DFT results

Formula; Space group; Theory; Average volume per atom [Å3/atom]; expt.
LaAg8Te6; R-3; MACE-MPA-0 (machine-learned potential); 29; -
KHfBr2Cl; Cmcm; MACE-MPA-0 (machine-learned potential); 31; -
KAg3ZrSe4; P-43m; DFT-HSE06; 31; -
MgZnSn2Te4; Fmm2; PET-OMAD-S (machine-learned potential); 37; -
Ta4Co3Ir3Al6; Fmm2; DFT-PBEsol; 14; -
Pb4CdSTe4; R-3m; DFT-r2SCAN; 32; -
InAlGa3P3As2; Cm; PET-MAD-S 1.6 (machine-learned potential); 22; -
Rb2PdH4; I4/mmm; AM05; 22; Rb2PdH4 (P42/mnm): volume 20.60 Å³/atom (diffraction)
FrLuS2; R-3m; DFT-HSE06; 29; -
InAl3As3Sb; Cm; PET-MAD-S 1.6+D3(BJ) (machine-learned potential); 26; -
SrMg2Cu2Sn2; R-3m; PET-MAD-S 1.6 (machine-learned potential); 22; -
WMoSe2Te2; C2/m; vdW-DF2; 26; -
PdPt3Ge2; Pmc2_1; r2SCAN+rVV10; 15; -
Li2CaAg2As2; R-3m; PET-OMAD-S (machine-learned potential); 18; -
Hf3Rh2NiGa3; P-62m; PET-OMat-S (machine-learned potential); 16; -
AgRa2ReS6; Fm-3m; PET-MAD-S 1.6 (machine-learned potential); 25; -
Sr3TaNbO8; R3m; DFT-r2SCAN; 16; -
Ca3SeC3; P-6m2; DFT-r2SCAN; 19; -
Pb2CrReO6; Fm-3m; MACE-MPA-0 (machine-learned potential); 13; -
Fe14CoNi; I4/mmm; vdW-DF2; 12; -
Zn2PbSnTe4; P2/m; DFT-PBEsol; 27; -
FeCu2Al4; I4/mmm; r2SCAN+rVV10; 14; -
Hf2Zr4AgAu; P4/mmm; SevenNet-l3i5 (machine-learned potential); 22; -
Zn3SiGe2C3S3; P31m; PET-OMat-S (machine-learned potential); 15; -